Relaxed structures from a DFT study of Y on Si's site in Si2CN4 (Aea2)

They can include metastable forms and reference structures, such as a clean host or a free molecule. Learned potentials proposed many of the starting structures, and made any amorphous part.

A periodic cell (C24N96Si47Y, charge +3), relaxed in r2SCAN with forces of up to 0.11 eV/Å left:
168
Lattice="0 -13.9259 0 0 0 -14.5487 10.9346 -6.963 -7.2743" pbc="T T T"
N 10.911 -8.191 -21.747
N 10 -16.669 -20.972
N 8.456 -5.605 -19.588
Si 7.693 -17.943 -19.372
Si 8.759 -9.678 -19.401
Si 10.298 -16.518 -19.327
C 8.402 -6.817 -19.333
N 8.407 -7.997 -19.146
C 10.896 -13.796 -18.958
N 10.709 -14.978 -18.79
N 7.537 -10.659 -18.705
N 10.28 -9.996 -18.665
N 6.167 -17.789 -18.627
N 8.822 -16.982 -18.537
Si 5.055 -9.816 -17.068
Si 7.738 -11.112 -17.041
Si 10.438 -9.731 -16.952
Si 8.689 -16.692 -16.851
N 8.191 -12.726 -16.899
Si 6.033 -4.194 -16.932
C 10.904 -20.853 -16.77
N 5.482 -8.222 -16.776
C 5.587 -7.021 -16.765
C 8.228 -13.915 -16.71
N 5.707 -5.828 -16.692
N 10.821 -8.121 -16.611
N 8.266 -15.101 -16.474
N 6.201 -10.84 -16.295
N 3.524 -10.11 -16.319
N 8.907 -10.121 -16.255
N 10.231 -17.074 -16.178
N 4.795 -3.253 -16.193
N 7.52 -17.74 -16.15
N 0.921 -10.975 -14.713
Si 3.394 -9.713 -14.686
Si 6.032 -11.206 -14.621
Si 8.736 -9.824 -14.566
Si 7.708 -18.135 -14.479
Si 4.992 -16.827 -14.514
Si 10.411 -16.755 -14.49
Si 2.225 -4.16 -14.534
N 5.642 -12.819 -14.354
C 0.029 -0.069 -14.402
C 5.526 -14.02 -14.329
N 2.89 -8.19 -14.262
C 2.726 -6.987 -14.292
C 8.236 -7.02 -14.269
N 2.553 -5.803 -14.262
N 5.403 -15.215 -14.243
N 10.803 -15.151 -14.161
N 8.332 -8.221 -14.232
N 8.143 -5.818 -14.24
N 1.99 -10.708 -14.044
N 4.785 -10.233 -13.867
N 7.522 -10.828 -13.845
N 10.256 -10.196 -13.832
N 0.702 -3.79 -13.79
N 3.453 -3.218 -13.788
N 6.175 -17.828 -13.739
N 8.908 -17.139 -13.713
N 2.28 -12.788 -12.248
Si 7.66 -11.187 -12.169
Si 2.063 -11.13 -12.211
Si 4.908 -9.87 -12.183
Si 10.419 -9.841 -12.168
C 2.668 -13.931 -12.089
Si 6.033 -4.242 -12.059
Si 0.551 -4.056 -12.088
Si 3.327 -2.813 -12.121
Si 8.784 -16.798 -12.032
N 3.02 -15.068 -11.927
N 8.036 -12.813 -11.901
N 5.22 -8.23 -11.931
N 10.785 -8.22 -11.868
C 5.467 -7.051 -11.859
C 8.24 -13.998 -11.819
N 0.148 -5.652 -11.783
N 8.449 -15.181 -11.665
N 5.718 -5.875 -11.723
N 0.586 -10.667 -11.469
N 3.352 -10.251 -11.488
N 6.132 -10.822 -11.425
N 8.887 -10.198 -11.431
N 2.071 -3.711 -11.367
N 4.817 -3.233 -11.354
N 7.569 -17.804 -11.299
N 10.302 -17.198 -11.243
Si 0.457 -11.064 -9.751
Si 3.202 -9.815 -9.796
Si 8.75 -9.789 -9.788
Si 4.963 -16.754 -9.687
Si 5.988 -11.116 -9.732
Si 2.235 -4.142 -9.704
Si 7.709 -18.079 -9.624
Si 10.46 -16.755 -9.592
N 0.044 -12.693 -9.62
N 2.852 -8.176 -9.621
N 8.498 -8.078 -9.59
C 2.73 -6.976 -9.581
N 5.33 -15.122 -9.477
C 5.544 -13.937 -9.451
N 2.615 -5.777 -9.499
N 5.778 -12.752 -9.364
C 8.376 -6.915 -9.381
N 10.922 -15.186 -9.271
N 8.334 -5.708 -9.065
N 1.985 -10.752 -9.006
N 7.477 -10.595 -8.991
N 4.716 -10.179 -9.031
N 10.24 -10.196 -8.99
N 0.714 -3.779 -8.973
N 6.185 -17.736 -8.919
N 3.456 -3.19 -8.933
N 8.947 -17.12 -8.806
N 7.844 -14.862 -7.366
Si 4.875 -9.765 -7.359
Si 2.173 -11.132 -7.323
Si 7.667 -10.915 -7.32
Si 10.419 -9.898 -7.325
Si 0.555 -4.179 -7.306
Si 3.274 -2.826 -7.261
Si 8.568 -16.351 -7.246
C 8.024 -13.673 -7.209
N 5.196 -8.109 -7.179
Si 5.999 -4.143 -7.239
Y 9.664 -18.868 -7.112
C 2.748 -13.944 -7.071
N 2.564 -12.755 -7.12
C 5.493 -6.949 -7.077
N 0.207 -5.809 -7.075
N 2.938 -15.13 -6.964
N 8.197 -12.499 -7.026
C 0.035 -6.998 -7.013
N 5.832 -5.793 -6.924
N 6.151 -10.65 -6.587
N 3.395 -10.159 -6.57
N 8.895 -9.936 -6.561
N 7.52 -17.569 -6.523
N 0.686 -10.798 -6.497
N 2.06 -3.807 -6.533
N 4.783 -3.205 -6.493
Si 6.042 -11.113 -4.933
Si 3.277 -9.81 -4.886
Si 2.23 -4.181 -4.865
Si 4.951 -16.765 -4.817
N 5.768 -12.773 -4.755
Si 0.561 -11.181 -4.823
C 5.563 -13.96 -4.667
N 2.917 -8.196 -4.576
C 2.766 -6.999 -4.625
N 2.62 -5.803 -4.604
C 0.036 -0.068 -4.599
N 5.377 -15.149 -4.531
N 0.217 -12.802 -4.518
N 4.803 -10.202 -4.167
N 2.084 -10.805 -4.093
N 0.704 -3.836 -4.121
N 3.435 -3.203 -4.083
Si 2.373 -11.161 -2.457
Si 0.559 -4.195 -2.458
Si 3.294 -2.871 -2.405
N 0.19 -5.826 -2.169
N 2.937 -15.158 -2.127
C 2.814 -13.965 -2.148
N 2.678 -12.76 -2.09
C 0.089 -7.02 -2.119
N 2.049 -3.819 -1.664
N 0.875 -10.771 -1.52

A periodic cell (C24N96Si47Y, charge -1), relaxed in r2SCAN with forces of up to 0.13 eV/Å left:
168
Lattice="0 -13.9259 0 0 0 -14.5487 10.9346 -6.963 -7.2743" pbc="T T T"
N 10.144 -16.933 -21.017
Si 7.649 -18.093 -19.372
Si 10.363 -16.715 -19.382
Si 8.773 -9.789 -19.407
N 8.384 -8.166 -19.153
C 8.16 -6.98 -19.124
C 10.924 -13.939 -18.988
N 7.918 -5.803 -19.016
N 10.727 -15.123 -18.909
N 10.286 -10.147 -18.652
N 8.867 -17.143 -18.605
N 7.553 -10.753 -18.647
Si 8.717 -16.763 -16.951
Si 7.707 -11.111 -16.972
Si 4.968 -9.776 -16.97
Si 10.436 -9.778 -16.98
Si 5.973 -4.129 -16.961
N 8.323 -15.138 -16.662
C 8.197 -13.94 -16.712
N 8.063 -12.74 -16.698
N 5.301 -8.138 -16.696
N 10.793 -8.15 -16.715
C 5.43 -6.94 -16.716
N 5.549 -5.739 -16.675
N 7.496 -17.736 -16.216
N 10.247 -17.108 -16.227
N 6.203 -10.727 -16.221
N 3.484 -10.211 -16.229
N 8.929 -10.147 -16.221
N 4.786 -3.114 -16.216
Si 10.4 -16.743 -14.559
Y 0.329 -11.672 -14.617
Si 7.652 -18.078 -14.548
Si 4.928 -16.71 -14.533
Si 6.042 -11.075 -14.541
Si 3.285 -9.856 -14.534
Si 8.766 -9.782 -14.546
Si 2.255 -4.201 -14.549
C 2.794 -7.014 -14.376
N 2.757 -5.803 -14.37
N 10.75 -15.107 -14.301
C 5.457 -13.891 -14.291
C 10.924 -13.915 -14.315
N 5.631 -12.698 -14.278
N 2.847 -8.217 -14.334
N 8.362 -8.163 -14.283
C 8.182 -6.971 -14.304
N 7.997 -5.781 -14.263
N 5.276 -15.082 -14.245
N 0.049 -1.373 -14.184
N 6.15 -17.68 -13.797
N 8.883 -17.119 -13.828
N 2.225 -10.895 -13.755
N 7.57 -10.769 -13.793
N 4.864 -10.065 -13.81
N 10.282 -10.113 -13.79
N 0.719 -3.969 -13.793
N 3.42 -3.173 -13.784
Si 8.711 -16.722 -12.166
Si 2.242 -11.097 -12.104
Si 7.707 -11.089 -12.108
Si 4.964 -9.752 -12.123
Si 10.437 -9.752 -12.112
Si 0.562 -4.197 -12.097
Si 5.997 -4.117 -12.123
Si 3.267 -2.804 -12.112
N 8.258 -15.101 -11.996
C 10.93 -20.847 -11.879
C 8.174 -13.904 -11.913
C 5.467 -6.933 -11.873
N 5.608 -5.736 -11.867
N 2.895 -15.115 -11.821
C 2.719 -13.922 -11.786
N 8.082 -12.706 -11.779
N 5.323 -8.128 -11.813
N 10.822 -8.125 -11.847
N 2.526 -12.736 -11.685
N 0.185 -5.785 -11.701
N 7.513 -17.685 -11.377
N 10.235 -17.016 -11.433
N 0.685 -10.744 -11.397
N 6.186 -10.726 -11.375
N 8.921 -10.11 -11.366
N 2.073 -3.796 -11.36
N 4.787 -3.153 -11.366
N 3.463 -10.129 -11.348
Si 7.66 -18.099 -9.708
Si 4.947 -16.727 -9.692
Si 10.355 -16.667 -9.739
Si 0.538 -11.094 -9.718
Si 6.021 -11.09 -9.701
Si 3.294 -9.766 -9.685
Si 8.775 -9.8 -9.675
Si 2.226 -4.137 -9.683
N 7.906 -5.837 -9.576
N 10.38 -14.987 -9.5
C 0.016 -13.917 -9.465
C 5.474 -13.907 -9.467
C 10.852 -13.88 -9.488
C 8.185 -7.003 -9.487
N 5.307 -15.099 -9.437
N 0.171 -12.722 -9.422
N 5.636 -12.713 -9.436
N 8.456 -8.174 -9.365
N 2.929 -8.141 -9.4
C 2.768 -6.948 -9.427
N 2.611 -5.753 -9.388
N 2.053 -10.725 -8.956
N 6.157 -17.698 -8.942
N 8.916 -17.228 -8.923
N 7.535 -10.756 -8.946
N 10.267 -10.233 -8.933
N 4.811 -10.125 -8.942
N 0.712 -3.775 -8.936
N 3.431 -3.15 -8.941
Si 8.683 -16.735 -7.261
Si 2.21 -11.078 -7.278
Si 7.689 -11.131 -7.27
Si 4.971 -9.77 -7.271
Si 0.552 -4.137 -7.263
Si 5.985 -4.135 -7.264
Si 3.269 -2.795 -7.267
N 8.049 -15.154 -7.233
Si 10.469 -9.904 -7.247
C 8.059 -13.955 -7.137
N 2.877 -15.099 -7.002
C 2.732 -13.903 -7.04
N 8.045 -12.753 -6.995
N 2.584 -12.707 -7.016
N 5.352 -8.151 -6.992
C 10.281 -7.31 -6.955
C 5.459 -6.951 -7.038
N 9.679 -6.27 -6.973
N 0.159 -5.757 -6.995
N 5.554 -5.751 -7.023
N 7.484 -17.738 -6.497
N 0.696 -10.722 -6.529
N 6.179 -10.747 -6.52
N 8.922 -10.193 -6.522
N 3.446 -10.117 -6.546
N 2.067 -3.779 -6.519
N 4.778 -3.147 -6.516
Si 3.302 -9.775 -4.868
Si 4.941 -16.719 -4.841
Si 0.535 -11.061 -4.845
Si 6.032 -11.089 -4.842
Si 2.229 -4.132 -4.843
N 5.329 -15.096 -4.579
C 5.476 -13.901 -4.602
N 0.1 -12.683 -4.576
N 5.614 -12.704 -4.561
N 2.878 -8.158 -4.575
C 2.755 -6.957 -4.609
N 2.628 -5.757 -4.587
N 2.119 -10.809 -4.17
N 6.13 -17.7 -4.085
N 4.823 -10.101 -4.11
N 0.713 -3.777 -4.097
N 3.42 -3.132 -4.09
Si 2.184 -11.04 -2.459
Si 0.588 -4.156 -2.422
Si 3.271 -2.751 -2.415
N 2.932 -15.018 -2.2
N 0.377 -5.803 -2.153
C 2.595 -13.867 -2.111
N 2.219 -12.714 -1.957
N 0.724 -10.525 -1.868
N 2.075 -3.726 -1.656

A periodic cell (C24N96Si47Y, charge -1), relaxed in r2SCAN with forces of up to 0.14 eV/Å left:
168
Lattice="0 -13.9259 0 0 0 -14.5487 10.9346 -6.963 -7.2743" pbc="T T T"
N 10.894 -8.226 -21.739
N 10.138 -17.079 -21.024
C 10.869 -7.364 -20.842
N 10.877 -20.336 -20.107
Si 7.637 -18.088 -19.399
Si 10.368 -16.759 -19.402
Si 8.731 -9.791 -19.417
C 8.113 -6.994 -19.161
N 10.678 -15.12 -19.051
C 10.886 -13.937 -19.089
N 8.311 -8.184 -19.133
N 7.878 -5.814 -19.134
N 7.529 -10.781 -18.662
N 10.255 -10.129 -18.678
N 8.867 -17.169 -18.615
Si 8.708 -16.772 -16.963
Si 7.676 -11.121 -16.982
Si 4.921 -9.796 -16.972
Si 10.402 -9.76 -17.002
Si 5.973 -4.148 -16.977
N 8.311 -15.145 -16.702
C 8.18 -13.947 -16.732
N 8.042 -12.748 -16.7
N 5.25 -8.158 -16.697
N 10.766 -8.135 -16.74
C 5.417 -6.965 -16.736
N 5.577 -5.769 -16.716
N 7.486 -17.737 -16.216
N 10.234 -17.104 -16.224
N 6.164 -10.746 -16.236
N 3.423 -10.215 -16.233
N 8.893 -10.139 -16.246
N 4.764 -3.166 -16.228
Si 4.903 -16.729 -14.552
Si 10.387 -16.745 -14.554
Si 6.01 -11.085 -14.554
Si 8.739 -9.776 -14.571
Si 2.206 -4.203 -14.558
Si 7.636 -18.072 -14.542
Y 0.36 -11.834 -14.524
Si 3.242 -9.879 -14.534
C 2.716 -7.036 -14.356
N 5.233 -15.093 -14.288
N 10.741 -15.11 -14.295
C 5.433 -13.903 -14.316
C 10.901 -13.917 -14.329
N 5.63 -12.714 -14.286
N 2.796 -8.239 -14.312
N 8.352 -8.153 -14.313
C 8.168 -6.963 -14.31
N 2.645 -5.826 -14.348
N 7.979 -5.774 -14.244
N 6.128 -17.682 -13.795
N 8.866 -17.108 -13.819
N 7.536 -10.753 -13.816
N 4.826 -10.081 -13.82
N 10.254 -10.115 -13.818
N 0.675 -3.891 -13.815
N 3.393 -3.188 -13.805
N 2.196 -10.933 -13.744
Si 8.704 -16.728 -12.148
Si 2.253 -11.105 -12.078
Si 7.683 -11.092 -12.135
Si 10.416 -9.767 -12.141
Si 4.951 -9.746 -12.138
Si 0.525 -4.179 -12.126
Si 5.971 -4.111 -12.119
Si 3.233 -2.784 -12.136
C 10.913 -20.871 -11.901
N 2.835 -15.087 -11.897
N 8.256 -15.112 -11.922
C 8.168 -13.91 -11.91
N 5.351 -8.124 -11.866
N 10.817 -8.148 -11.868
C 5.463 -6.926 -11.879
C 2.756 -13.887 -11.768
N 8.073 -12.709 -11.839
N 0.151 -5.781 -11.775
N 5.577 -5.726 -11.825
N 2.687 -12.695 -11.583
N 7.497 -17.705 -11.38
N 10.226 -17.038 -11.425
N 0.709 -10.709 -11.37
N 6.168 -10.724 -11.388
N 3.449 -10.076 -11.357
N 8.896 -10.112 -11.399
N 2.038 -3.778 -11.387
N 4.759 -3.126 -11.386
Si 7.646 -18.058 -9.7
Si 4.907 -16.713 -9.706
Si 10.377 -16.74 -9.72
Si 0.536 -11.087 -9.709
Si 6.011 -11.086 -9.713
Si 3.282 -9.752 -9.687
Si 8.745 -9.777 -9.718
Si 2.188 -4.129 -9.713
C 0 -13.903 -9.481
C 5.459 -13.901 -9.462
C 10.904 -13.924 -9.465
N 8.388 -8.142 -9.479
C 8.196 -6.954 -9.47
N 5.237 -15.086 -9.419
N 10.639 -15.094 -9.434
N 0.168 -12.712 -9.409
N 5.681 -12.717 -9.44
N 2.943 -8.127 -9.37
C 2.747 -6.94 -9.435
N 2.555 -5.75 -9.431
N 8.02 -5.76 -9.392
N 6.125 -17.688 -8.966
N 7.516 -10.716 -8.962
N 10.239 -10.185 -8.976
N 0.678 -3.765 -8.965
N 3.397 -3.159 -8.958
N 8.867 -17.123 -8.946
N 2.05 -10.716 -8.949
N 4.796 -10.13 -8.949
Si 8.698 -16.732 -7.261
Si 2.196 -11.09 -7.279
Si 7.682 -11.102 -7.292
Si 4.953 -9.778 -7.276
Si 10.425 -9.835 -7.301
Si 0.518 -4.138 -7.294
Si 5.961 -4.131 -7.289
Si 3.237 -2.807 -7.283
N 8.172 -15.126 -7.099
C 8.127 -13.924 -7.091
C 5.439 -6.955 -7.059
N 5.54 -5.755 -7.07
N 2.83 -15.117 -7.01
C 2.704 -13.918 -7.049
N 2.575 -12.72 -7.026
N 8.069 -12.719 -7.028
N 5.333 -8.155 -6.991
N 0.121 -5.757 -7.029
N 7.467 -17.729 -6.528
N 0.682 -10.731 -6.527
N 6.168 -10.748 -6.533
N 3.433 -10.134 -6.541
N 8.897 -10.141 -6.541
N 2.036 -3.8 -6.541
N 4.752 -3.156 -6.536
Si 4.914 -16.74 -4.858
Si 6.008 -11.108 -4.858
Si 3.275 -9.805 -4.862
Si 2.196 -4.163 -4.866
Si 0.516 -11.086 -4.844
N 5.27 -15.112 -4.591
C 5.439 -13.92 -4.622
N 0.073 -12.707 -4.6
N 5.597 -12.725 -4.592
N 2.847 -8.189 -4.576
C 2.71 -6.991 -4.623
N 2.567 -5.793 -4.612
N 2.096 -10.843 -4.164
N 6.127 -17.694 -4.098
N 4.797 -10.128 -4.112
N 0.685 -3.792 -4.118
N 3.403 -3.187 -4.109
Si 2.156 -11.115 -2.456
Si 0.537 -4.159 -2.442
Si 3.252 -2.82 -2.435
N 2.915 -15.098 -2.23
N 0.233 -5.784 -2.162
C 2.636 -13.934 -2.129
N 2.325 -12.77 -1.956
N 0.649 -10.753 -1.868
N 2.039 -3.772 -1.677

A periodic cell (C12N48Si23Y, charge +3), relaxed in HSE06 with forces of up to 0.16 eV/Å left:
84
Lattice="10.9346 0 0 5.4673 -6.963 -7.2743 5.4673 6.963 -7.2743" pbc="T T T"
C 16.444 -0.041 -14.296
N 19.342 1.273 -12.353
N 13.291 1.075 -12.197
C 19.318 0.072 -12.067
C 13.641 -0.067 -12.001
N 13.971 -1.201 -11.792
N 19.35 -1.094 -11.847
Si 14.169 4.086 -9.775
Si 7.87 -4.171 -9.714
Si 13.191 -4.19 -9.655
Si 10.524 -2.766 -9.729
Si 16.928 2.708 -9.703
Si 11.4 2.861 -9.726
Si 15.935 -2.89 -9.577
Si 8.655 4.144 -9.617
C 11.026 0.025 -9.48
N 16.628 1.063 -9.46
N 11.149 1.214 -9.479
N 10.915 -1.17 -9.429
C 16.508 -0.122 -9.403
N 16.4 -1.318 -9.298
N 11.662 -3.829 -8.964
N 8.991 -3.1 -9.006
N 12.894 3.306 -8.96
N 15.655 3.65 -8.981
N 7.459 3.132 -8.894
N 10.183 3.769 -8.913
N 17.299 -3.853 -8.769
N 14.425 -3.263 -8.806
N 6.402 -4.097 -7.443
Si 8.819 -2.753 -7.363
N 13.346 -1.001 -7.35
Si 11.464 -4.201 -7.296
Si 13.103 2.941 -7.284
Si 15.863 3.939 -7.303
Si 14.041 -2.499 -7.244
C 13.498 0.185 -7.209
Si 7.678 2.758 -7.228
Si 10.371 4.124 -7.237
N 5.431 5.644 -7.185
Y 15.108 -5.038 -7.142
N 13.637 1.359 -7.052
C 5.458 6.793 -7.124
N 11.286 -5.84 -7.001
C 8.18 -0.058 -6.967
N 8.059 1.124 -7
N 10.703 5.761 -6.988
N 8.301 -1.259 -6.876
N 7.439 -3.82 -6.761
N 12.96 -3.705 -6.55
N 10.208 -3.29 -6.54
N 6.148 3.075 -6.486
N 11.615 3.194 -6.474
N 8.886 3.727 -6.451
N 14.343 3.903 -6.528
N 15.459 -2.878 -6.428
Si 7.536 -4.236 -4.91
Si 13.132 -4.098 -4.859
Si 10.369 -2.915 -4.866
Si 4.817 -2.693 -4.792
Si 11.513 2.735 -4.813
Si 6.023 2.793 -4.79
Si 8.8 4.095 -4.77
Si 14.23 4.191 -4.829
N 10.74 -1.283 -4.604
C 10.995 -0.106 -4.62
N 11.255 1.071 -4.585
C 5.438 0.029 -4.389
N 5.657 1.207 -4.416
N 5.232 -1.145 -4.279
N 6.052 -3.784 -4.174
N 8.813 -3.306 -4.175
N 11.59 -3.918 -4.117
N 13.02 3.207 -4.069
N 4.833 3.852 -4.125
N 3.331 -3.146 -4.008
N 7.558 3.142 -4.043
N 10.291 3.64 -3.964
N 8.48 -1.157 -2.359
C 8.36 -0.001 -2.163
C 2.781 -0.01 -2.117
N 2.775 1.196 -2.141
N 2.781 -1.201 -2.028
N 8.327 1.206 -1.863

A periodic cell (C12N48Si23Y, charge +2, net moment 1 μB), relaxed in HSE06:
84
Lattice="10.9346 0 0 5.4673 -6.963 -7.2743 5.4673 6.963 -7.2743" pbc="T T T"
C 10.848 -0.211 -14.276
C 16.444 -0.025 -14.309
N 19.341 1.27 -12.352
C 19.317 0.068 -12.08
N 13.275 1.098 -12.11
C 13.631 -0.042 -11.954
N 19.348 -1.101 -11.867
N 13.97 -1.182 -11.768
Si 14.168 4.086 -9.779
Si 7.833 -4.205 -9.722
Si 10.488 -2.78 -9.718
Si 16.927 2.712 -9.707
Si 11.401 2.858 -9.732
Si 13.201 -4.168 -9.649
Si 15.984 -2.902 -9.559
Si 8.651 4.135 -9.616
C 10.999 0.022 -9.482
N 16.603 1.079 -9.462
N 11.145 1.211 -9.468
N 10.863 -1.169 -9.447
C 16.494 -0.11 -9.405
N 16.396 -1.302 -9.301
N 11.666 -3.811 -8.963
N 8.966 -3.139 -8.999
N 12.894 3.303 -8.96
N 15.656 3.655 -8.981
N 7.457 3.125 -8.891
N 10.182 3.765 -8.912
N 17.276 -3.924 -8.829
N 14.438 -3.245 -8.811
N 6.426 -4.276 -7.457
N 13.333 -1.009 -7.361
Si 11.459 -4.178 -7.295
Si 8.763 -2.795 -7.346
Si 13.096 2.938 -7.286
Si 15.865 3.918 -7.302
Y 15.186 -5.01 -7.178
Si 14.044 -2.503 -7.244
C 13.48 0.176 -7.216
Si 7.687 2.764 -7.221
Si 10.367 4.135 -7.242
N 13.615 1.35 -7.053
N 5.431 5.612 -7.145
N 11.274 -5.824 -7.012
C 8.243 -0.031 -6.991
N 8.11 1.155 -6.983
N 10.715 5.772 -7.007
N 8.385 -1.222 -6.941
N 7.458 -3.805 -6.715
N 12.959 -3.703 -6.551
N 10.211 -3.264 -6.547
N 6.147 3.058 -6.482
N 11.609 3.204 -6.478
N 14.346 3.88 -6.531
N 15.449 -2.855 -6.417
N 8.88 3.761 -6.449
Si 7.534 -4.2 -4.956
Si 13.137 -4.098 -4.867
Si 10.37 -2.908 -4.874
Si 4.818 -2.693 -4.79
Si 6.034 2.798 -4.781
Si 11.504 2.752 -4.813
Si 8.804 4.125 -4.761
Si 14.227 4.177 -4.833
N 10.753 -1.277 -4.594
C 10.99 -0.096 -4.627
N 11.234 1.083 -4.607
C 5.445 0.032 -4.371
N 5.691 1.204 -4.403
N 5.211 -1.137 -4.257
N 6.055 -3.775 -4.167
N 8.817 -3.285 -4.176
N 11.595 -3.913 -4.121
N 13.021 3.195 -4.086
N 4.826 3.84 -4.121
N 3.331 -3.155 -4.005
N 7.564 3.16 -4.038
N 10.296 3.667 -3.965
N 8.475 -1.155 -2.344
C 8.361 0.006 -2.162
N 2.842 1.166 -2.231
C 2.8 -0.033 -2.146
N 2.759 -1.222 -2.007
N 8.329 1.215 -1.877

A periodic cell (C12N48Si23Y, charge +1, net moment 2 μB), relaxed in HSE06 with forces of up to 0.16 eV/Å left:
84
Lattice="10.9346 0 0 5.4673 -6.963 -7.2743 5.4673 6.963 -7.2743" pbc="T T T"
C 10.761 -0.239 -14.29
C 16.301 0.046 -14.309
N 13.589 -1.207 -11.957
N 19.393 -1.182 -11.886
C 19.159 -0.004 -11.919
N 18.941 1.176 -11.927
C 13.619 -0.019 -11.811
N 13.635 1.173 -11.62
Si 7.603 -4.122 -9.753
Si 15.858 -2.648 -9.759
Si 13.181 -4.143 -9.67
Si 10.42 -2.866 -9.716
Si 11.45 2.786 -9.682
Si 16.981 2.877 -9.729
Si 8.759 4.181 -9.703
Si 14.206 4.15 -9.662
N 15.916 -0.999 -9.466
C 16.332 0.122 -9.482
N 10.72 -1.221 -9.439
C 10.92 -0.036 -9.441
N 11.113 1.149 -9.392
N 16.733 1.246 -9.439
N 17.063 -3.629 -9.155
N 11.65 -3.825 -8.956
N 8.915 -3.293 -8.956
N 14.4 -3.184 -8.908
N 12.973 3.197 -8.946
N 7.515 3.264 -8.933
N 10.253 3.781 -8.944
N 15.722 3.766 -8.934
Y 15.914 -4.918 -7.858
Si 11.452 -4.129 -7.264
Si 8.779 -2.818 -7.316
Si 7.709 2.748 -7.305
Si 13.097 2.845 -7.263
Si 10.374 4.177 -7.278
Si 14.157 -2.723 -7.222
N 8.152 1.116 -7.161
Si 15.891 3.888 -7.247
C 8.165 -0.079 -7.112
N 10.98 -5.725 -6.989
N 7.123 -4.961 -6.969
N 8.171 -1.284 -7.021
N 13.621 -1.153 -7.045
C 13.552 0.042 -7.041
N 13.464 1.232 -6.987
N 5.375 5.579 -6.956
N 10.679 5.822 -7.033
N 12.973 -3.803 -6.541
N 15.599 -3.208 -6.496
N 10.293 -3.061 -6.541
N 6.181 2.978 -6.501
N 11.609 3.253 -6.523
N 8.865 3.757 -6.538
N 14.368 3.763 -6.534
N 7.748 -3.98 -6.429
Si 13.149 -4.133 -4.858
Si 4.944 -2.892 -4.884
Si 10.426 -2.717 -4.853
Si 14.236 4.135 -4.858
Si 8.683 4.162 -4.883
Si 6.03 2.698 -4.794
Si 11.435 2.922 -4.843
Si 7.744 -4.193 -4.679
N 5.373 -1.27 -4.595
N 10.749 -1.083 -4.563
C 10.861 0.114 -4.607
N 10.948 1.311 -4.582
C 5.527 -0.09 -4.534
N 5.694 1.099 -4.407
N 13.005 3.18 -4.168
N 10.223 3.966 -4.165
N 6.17 -3.855 -4.094
N 11.639 -3.704 -4.116
N 3.44 -3.213 -4.073
N 8.915 -3.105 -4.066
N 7.557 3.109 -4.08
N 4.816 3.736 -4.12
C 2.642 0.014 -2.258
N 2.228 1.145 -2.255
N 3.016 -1.124 -2.213
N 8.371 -1.152 -2.121
C 8.324 0.031 -2.089
N 8.367 1.252 -1.955

A periodic cell (C12N48Si23Y, net moment 1 μB), relaxed in HSE06 with forces of up to 0.18 eV/Å left:
84
Lattice="10.9346 0 0 5.4673 -6.963 -7.2743 5.4673 6.963 -7.2743" pbc="T T T"
C 16.379 0.042 -14.349
C 10.817 -0.362 -13.578
N 10.785 0.642 -12.928
N 13.705 -1.151 -11.943
N 19.241 -1.203 -11.884
C 19.074 -0.012 -11.911
N 18.879 1.171 -11.9
C 13.674 0.046 -11.829
N 13.641 1.239 -11.68
Si 15.858 -2.733 -9.757
Si 7.624 -4.091 -9.749
Si 13.148 -4.118 -9.733
Si 10.4 -2.793 -9.731
Si 11.496 2.841 -9.701
Si 16.97 2.854 -9.736
Si 8.76 4.179 -9.718
Si 14.24 4.179 -9.7
N 10.689 -1.144 -9.478
C 10.92 0.034 -9.483
C 16.405 0.061 -9.491
N 16.746 1.209 -9.483
N 16.063 -1.083 -9.443
N 11.145 1.211 -9.423
N 17.061 -3.689 -9.13
N 11.641 -3.737 -8.982
N 8.909 -3.231 -8.979
N 14.347 -3.139 -8.992
N 13 3.234 -8.955
N 7.528 3.262 -8.963
N 15.731 3.748 -8.965
N 10.269 3.829 -8.97
Y 6.046 -5.055 -7.413
Si 11.47 -4.108 -7.309
Si 8.721 -2.867 -7.284
Si 14.161 -2.766 -7.332
Si 7.706 2.789 -7.309
Si 13.146 2.862 -7.287
Si 15.921 4.09 -7.297
Si 10.404 4.181 -7.288
N 11.076 -5.733 -7.077
N 8.286 -1.23 -7.079
C 8.222 -0.033 -7.13
C 13.674 0.04 -7.072
N 8.16 1.169 -7.137
N 5.458 5.696 -7.133
N 13.862 -1.146 -7.047
N 13.487 1.219 -7.037
N 10.735 5.821 -7.031
N 13.004 -3.774 -6.552
N 10.296 -3.104 -6.562
N 6.172 3.064 -6.553
N 8.884 3.803 -6.561
N 7.639 -3.893 -6.487
N 15.615 -3.309 -6.503
N 11.635 3.232 -6.542
N 14.393 3.788 -6.548
Si 13.146 -4.142 -4.868
Si 10.438 -2.747 -4.883
Si 6.018 2.792 -4.865
Si 11.45 2.88 -4.863
Si 14.219 4.145 -4.881
Si 8.712 4.202 -4.897
Si 7.752 -4.119 -4.824
Si 4.975 -2.845 -4.845
N 5.333 -1.202 -4.791
C 5.489 -0.016 -4.685
N 10.842 -1.121 -4.645
C 10.915 0.076 -4.649
N 10.986 1.273 -4.594
N 5.639 1.164 -4.535
N 13.031 3.112 -4.174
N 10.246 3.918 -4.175
N 6.214 -3.745 -4.089
N 11.652 -3.721 -4.128
N 3.455 -3.2 -4.106
N 8.936 -3.089 -4.102
N 7.535 3.176 -4.138
N 4.808 3.8 -4.14
N 2.974 -1.093 -2.287
C 8.251 0.038 -2.169
N 8.454 -1.141 -2.144
C 2.624 0.035 -2.14
N 8.07 1.226 -2.128
N 2.232 1.179 -1.929
